Calculated properties

MnCoSeTe [P3m1] / r2SCAN / D(E) averaged from about 0.2 eV below to about 0.2 eV above EF: 0.431 states/eV per atom / average Fermi velocity: 4.173 10⁵ m/s / spin polarization around the Fermi energy: 34.95 % / largest atomic spin magnetic moment: 4.081 μ_B
ScZnInO4 [R3m], +3% biaxial strain in the (0001) plane, other dimensions held / LDA / theoretical smallest direct gap: 1.601 eV
RbTlTe2 [P63/mmc] / PBEsol / V/N: 36 Å³ per atom
Co2MoVSb4 [P-6m2] / LDA / ρ: 8.956 g/cm³ / ⟨dNN⟩: 2.541 Å / lattice parameter a: 3.675 Å / length of lattice vector c: 11.91 Å / mean distance d_avg of the 6 nearest atoms from the Sb site: 2.597 Å
Ge4Si5C5 [Cm] / LDA / theoretical band-gap energy: 0.0 eV
In2Si2O7 [C2/m] / PET-OMAD-S (machine-learned potential) / V/N: 12 Å³ per atom [experiment: volume = 11.89 Å³/atom (300 K, diffraction)]
GeBi2Te4, sheet / PBEsol / lattice parameter a: 4.294 Å / ⟨dNN⟩: 3.006 Å / vertical distance between the top and bottom atoms: 10.94 Å
IrPdSi [P-62m, no. 189] / PET-OMat-S (machine-learned potential) / elastic stiffness c44: 89.70 GPa / Poisson's ratio (Hill): 0.392 / aggregate compressional wave velocity VP: 4.702 km s⁻¹ / transverse elastic wave velocity in the polycrystal: 1.984 km s⁻¹ / Debye temperature from elastic constants: 274.2 K
PbHgSSe [P3m1, no. 156] / HSE06@PBE / theoretical band-gap energy: 0.9 eV
hcp Ca [P6_3/mmc, no. 194], relaxed from Cmcm / PBE / theoretical band-gap energy: 0.0 eV [experiment: Ca (phase not stated): band gap = 0 eV (metallic, no gap)]
Ni5CoIr2Si8 [Pm, no. 6], uniaxial [010] strain of +1% / LDA / theoretical band-gap energy: 0.0 eV
CdTe, lattice parameters set to HgTe values / MACE-MPA-0 (machine-learned potential) / GH: 12.00 GPa / modulus of elasticity (Hill average): 32.01 GPa / elastic stiffness c11: 41.12 GPa / elastic stiffness c12: 27.62 GPa / elastic stiffness c44: 17.63 GPa / Poisson's ratio (Hill): 0.334 [experiment: unstrained CdTe (F-43m): shear modulus = 14.2 GPa, C44 = 20.18 GPa (293 K), Poisson's ratio = 0.4; unstrained CdTe (zinc blende, F-43m): C11 = 53.3 GPa, C12 = 37.4 GPa (298 K); unstrained CdTe (zincblende, F-43m): Young's modulus = 37 GPa]